{"formula": "Ti₂V₂Si₃Pd", "sg": "Pmmm", "xc": "DFT-PBEsol", "unit-cell parameter a [Å]": 3.400, "lattice parameter b [Å]": 4.030, "c-axis lattice parameter [Å]": 7.854, "density [g cm⁻³]": 5.993, "average nearest-neighbor distance ⟨dNN⟩ [Å]": 2.549, "average distance from V to its 12 nearest neighbors [Å]": 2.683}
{"formula": "ScNbO₄", "sg": "Cmmm", "xc": "DFT-r2SCAN", "calculated energy gap [eV]": 2.50, "observed": "ScNbO4 (monoclinic wolframite-type, P2/c): band gap 4.8 eV (powder, UV-vis diffuse reflectance)"}
{"formula": "HfSn₃Se₈", "sg": "Cm", "xc": "PBE+D3(BJ)", "average distance from Se to its 3 nearest neighbors [Å]": 2.720}
{"formula": "HfSnCO", "sg": "R3m", "xc": "SevenNet-0 (machine-learned potential)", "C44 [GPa]": 9.07, "highest phonon frequency at q = 0 for the cell used in the calculation [1/cm]": 542.3, "VRH Poisson's ratio": 0.320}
{"formula": "ScInGa₂O₆", "sg": "R3", "case": "(1,1) superlattice", "xc": "DFT-PBEsol", "electron effective mass m* [m_0]": 0.29}
{"formula": "TaS2", "case": "sheet, two layers, turned 180°, S over Ta", "xc": "DFT (LDA)", "vacuum work function [eV]": 6.21}
{"formula": "NbS₂", "case": "sheet, bilayer, parallel stacking, S over Nb", "xc": "DFT-r2SCAN", "vacuum work function [eV]": 5.48}
{"formula": "Bi₂SSe₂", "case": "sheet, bilayer, parallel stacking, Se over S", "xc": "PBEsol+D3(BJ)", "valence band maximum below the vacuum level [eV]": 5.46}
{"formula": "rock-salt CrN", "sg": "Fm3̄m", "xc": "vdW-DF-C09", "remark": "not the ground state", "magnetic moment per atom [μB/atom]": 0.93}
{"formula": "SnSe2", "case": "sheet, two layers, parallel, Se over Sn", "xc": "PBE+D3(BJ)", "interlayer binding energy of the bilayer [J/m2]": 0.297}
{"formula": "CsRbCu2S4", "sg": "Amm2", "case": "1 + 1 superlattice", "xc": "DFT-PBEsol", "electron effective mass m* [m_0]": 0.91}
{"formula": "MoWO₆", "sg": "P4mm", "case": "(1,1) superlattice", "xc": "DFT-r2SCAN", "mean atomic volume [A^3/atom]": 14.0}
{"formula": "Pd₂NiPtGe₄", "sg": "Pm", "case": "(1,1) superlattice", "xc": "DFT-PBEsol", "density [g cm⁻³]": 10.29, "average nearest-neighbor distance ⟨dNN⟩ [Å]": 2.437, "unit-cell parameter a [Å]": 5.617, "lattice parameter b [Å]": 3.578, "c-axis lattice parameter [Å]": 6.078, "interaxial angle β in the conventional cell [degrees]": 90.09}
{"formula": "SnBiSbS₄", "case": "sheet, two monolayers in the same orientation, sulfur above sulfur", "xc": "PBE0@PBE", "calculated energy gap [eV]": 1.49}
{"formula": "PbCl₂", "case": "sheet, two monolayers in the same orientation, chlorine above chlorine", "xc": "rev-vdW-DF2", "unit-cell parameter a [Å]": 4.295, "average nearest-neighbor distance ⟨dNN⟩ [Å]": 2.919, "z_max − z_min of the atomic positions [Å]": 9.817, "center-to-center interlayer distance [Å]": 6.737}
{"formula": "CoNiSi₂Ge₂", "sg": "P4mm", "case": "(1,1) superlattice", "xc": "DFT-PBEsol", "density [g cm⁻³]": 6.413, "average nearest-neighbor distance ⟨dNN⟩ [Å]": 2.352, "unit-cell parameter a [Å]": 3.886, "c-axis lattice parameter [Å]": 5.471, "average distance from Si to its 10 nearest neighbors [Å]": 2.575, "average distance from Ge to its 10 nearest neighbors [Å]": 2.619}
{"formula": "Na2TaNbO6", "sg": "Pmm2", "case": "2 + 2 superlattice", "xc": "SevenNet-0+D3(BJ) (machine-learned potential)", "mean atomic volume [A^3/atom]": 12.6}
{"formula": "CrMoNi₆", "sg": "Pmm2", "case": "(1,1) superlattice", "xc": "MACE-MPA-0 (machine-learned potential)", "mean atomic volume [A^3/atom]": 11.6}
{"formula": "B₂CTe", "case": "sheet, two monolayers in the same orientation, boron above boron", "xc": "rev-vdW-DF2", "remark": "doubtful", "vacuum work function [eV]": 3.19}
{"formula": "Mg₃Zn₃S₂Se₄", "sg": "P4̄m2", "case": "(1,1) superlattice", "xc": "DFT-r2SCAN", "heat of formation [eV per atom]": -1.19}
{"formula": "SiGeC₆", "sg": "P4̄m2", "case": "(1,1) superlattice", "xc": "DFT-r2SCAN", "heat of formation [eV per atom]": 0.63}
{"formula": "Ni₂GeSi", "sg": "Pmm2", "xc": "PW91", "calculated energy gap [eV]": 0.00}
{"formula": "VSiC₂", "sg": "P6₃mc", "xc": "PET-MAD-S 1.6 (machine-learned potential)", "mean atomic volume [A^3/atom]": 10.9}
{"formula": "SnS2", "case": "sheet", "xc": "HSE06+D3(BJ)", "electron affinity [eV]": 4.91}
{"formula": "LaYSc2O6", "sg": "P-3m1", "case": "1 + 1 superlattice", "xc": "MACE-MPA-0 (machine-learned potential)", "heat of formation [eV per atom]": -3.65}
{"formula": "NiIr", "sg": "Pmmm", "case": "(3,3) superlattice", "xc": "DFT-PBEsol", "calculated energy gap [eV]": 0.00}
{"formula": "HgGeSe₂", "case": "sheet, bilayer, 180° twist, Se on top of Hg", "xc": "rev-vdW-DF2", "remark": "doubtful", "vacuum work function [eV]": 5.67}
{"formula": "CoPd", "sg": "P6̄m2", "xc": "DFT-PBEsol", "magnetic moment per atom [μB/atom]": 1.13, "observed": "CoPd (alloy, Fm-3m): saturation moment per atom 1.165 μB (magnetic induction)"}
{"formula": "Pb₂MnSe₂Te", "sg": "P3m1", "xc": "PET-OMat-S (machine-learned potential)", "isotropic shear modulus μ (Hill approximation) [GPa]": 18.98, "aggregate Young's modulus Y (VRH) [GPa]": 49.63, "C11 [GPa]": 64.13, "C12 [GPa]": 28.49, "C13 [GPa]": 34.37, "C33 [GPa]": 63.49}
{"formula": "Cu2TaNbO6", "sg": "R-3", "case": "1 + 1 superlattice", "xc": "PBEsol+U", "calculated energy gap [eV]": 1.19}
{"formula": "YTaSiGe", "sg": "Pmc21", "case": "1 + 1 superlattice", "xc": "MACE-MPA-0 (machine-learned potential)", "bulk modulus K [GPa]": 136}
{"formula": "Zn2SeS", "sg": "Pmn21", "xc": "SevenNet-l3i5 (machine-learned potential)", "mean atomic volume [A^3/atom]": 22.0}